Calculated properties

- Co3 Fe1 In4 Ti8 (P1), at 12 gigapascals: HSE06 atomic volume 15 Å³/atom
- Ga1 Ge1 K1 O4 (I-4), I-4 ordering, 100% unlike pairs: PBEsol atomic volume 16 Å³/atom
- H8 Sn1 (I-4m2), at 1 gigapascals: LDA atomic volume 9 Å³/atom
- HgInPTe (R3m): SOGGA atomic volume 29 Å³/atom
- Pd6 Sb1 Te2 (I4mm), -0.5% isotropic strain within the (001) plane: HSE06 atomic volume 19 Å³/atom
- KAl6 (Pm-3m): LDA atomic volume 34 Å³/atom
- Al2 Cr1 Mn1 Pt4 (P4/mmm): OFR2 (remark: not the ground state) atomic volume 14 Å³/atom
- Cd2 Mg2 S1 Se3 (P3m1): MS1 atomic volume 27 Å³/atom
- Co2 Ge2 U1 (I4/mmm), +1.6% isotropic strain within the (001) plane: r²SCAN (remark: doubtful) atomic volume 16 Å³/atom; vs experiment: unstrained Co2 Ge2 U1 (I4/mmm): volume 15.81 Å³/atom (diffraction)
- Hg3Be2Te5 (R-3m): PET-OMAD-S (machine-learned potential) atomic volume 24 Å³/atom
- CsRb2ReO4 (I-4): PBEsol+U atomic volume 22 Å³/atom
- Sc2Cr2CSi2 (C2/m), +3% uniaxial strain along [001]: SevenNet-l3i5 (machine-learned potential) (remark: doubtful: it relaxed to a cell whose proportions differ from the given one's by over 8%) atomic volume 14 Å³/atom
- Al1 Ga1 N1 Sb1 (P3m1): PBEsol atomic volume 19 Å³/atom
- 6H-zinc sulphide, +3% axial strain in the [11-20] direction: HSE06 atomic volume 20 Å³/atom; vs experiment: unstrained ZnS (8-layer polytype, P63mc): volume 19.71 Å³/atom (diffraction)
- NbW7 (P4/mmm): SevenNet-0 (machine-learned potential) atomic volume 16 Å³/atom
- C18H14O2Se2 (P-1), -1.5% isotropic strain within the (001) plane: r2SCAN+D4 atomic volume 11 Å³/atom
- Mg1 O4 Sr1 (C2), +0.5% isotropic strain within the (100) plane: HSE06 atomic volume 12 Å³/atom
- C6H9GaF3NO (P2_1/c): vdW-DF-C09 atomic volume 9 Å³/atom
- Ag2Zn5Al (Pbam), +2% biaxial strain in the (010) plane: r²SCAN atomic volume 15 Å³/atom
- SrLaAsSe (P2/m): PBEsol atomic volume 29 Å³/atom
- Fe1 Ni2 Te4 (C2/m), -0.5% isotropic strain within the (100) plane: PET-OMat-S (machine-learned potential) atomic volume 20 Å³/atom
- V (Im-3m), +1% biaxial strain in the (111) plane: MACE-MPA-0 (machine-learned potential) atomic volume 13 Å³/atom; vs experiment: unstrained V (Im-3m): volume 13.73 Å³/atom (diffraction)
- barium titanium sulfide (P4mm): HSE06 atomic volume 22 Å³/atom; vs experiment: BaTiS3 (P63/mmc): volume 22.92 Å³/atom (diffraction)
- Ba1 Li2 S1 Se2 Si1 Te1 (Cm): PBEsol atomic volume 25 Å³/atom